Compound; Symmetry; System; Method; Remark; Result; measured
cubic AgIBr₆; Fm-3m; -; DFT (LDA); -; cell volume per atom 38.7 Å3/atom; -
GaAlB2P4; Amm2; -3% biaxial strain in the (001) plane; DFT-HSE06; -; "distance from P to its farthest first-shell neighbor 2.293 Å; ε_⊥ (normal to the (001) plane) 1.751 %"; -
CaPb4S5; Immm; -; PET-MAD-S 1.6 (machine-learned potential); -; cell volume per atom 26.2 Å3/atom; -
trigonal Y₂Se₂Te; P-3m1; in the Y₂S₂Te lattice; DFT-PBEsol; -; computed minimum direct band gap 1.298 eV; -
LiCaRuGa3; R3m; -1.5% biaxial strain in the (0001) plane; PET-OMAD-S (machine-learned potential); -; "strain-induced change in total energy 3.353 meV atom⁻¹; avg. in-plane stress (+ = tension) -2.118 GPa"; -
tetragonal CuAlTi₂; P4/mmm; in the Ti₂AlAg lattice; DFT-HSE06; -; total magnetic moment per atom 0.50 μB per atom; -
wurtzite gallium(III) nitride; P6₃mc; +1.2% strain applied along the [11-20] axis; GFN1-xTB (tight binding); -; "strain-induced change in total energy 0.849 meV atom⁻¹; uniaxial tensile stress (negative in compression) 1.739 GPa"; -
monoclinic CdAg₂SiS₃Te; Cm; -; r2SCAN+SOC; -; cell volume per atom 24.2 Å3/atom; -
orthorhombic ordered Sn₀.₅Ge₀.₅; Pmma; -; DFT-HSE06; -; density of states N(E) averaged over approximately E_F ± 0.2 eV 0.034 states/eV per atom; -
cubic ZnIrBa₂O₆; Fm-3m; (001)-plane biaxial strain: -2%; PET-OMat-S (machine-learned potential); "not the ground state; without LO-TO splitting"; highest-frequency Γ mode without LO–TO splitting 722 cm⁻¹; -
orthorhombic MoW₂TiSi₈; Cmmm; -; PET-OMat-S (machine-learned potential); -; cell volume per atom 13.8 Å3/atom; -
Au2Ag2Al; I4/mmm; -; DFT-HSE06; -; cell volume per atom 17.0 Å3/atom; -
Sc2PBi; P63/mmc; +1.5% biaxial strain in the (11-20) plane, other dimensions held; DFT-r2SCAN; without LO-TO splitting; highest-frequency Γ mode without LO–TO splitting 288 cm⁻¹; -
Ni2CuGa3; P-3m1; on the lattice of Ni2CuAl3; DFT-HSE06; without LO-TO splitting; highest-frequency Γ mode without LO–TO splitting 231 cm⁻¹; -
Sc2InGa2N5; C2/m; -; DFT-HSE06; -; enthalpy of formation -0.76 eV per atom; -
tetragonal trivanadium silicide (V₃Si); P4/mmm; -; r2SCAN+SOC; -; enthalpy of formation -0.35 eV per atom; V3Si (Pm-3n): formation enthalpy = -185.6 kJ/mol (powder, calorimetry)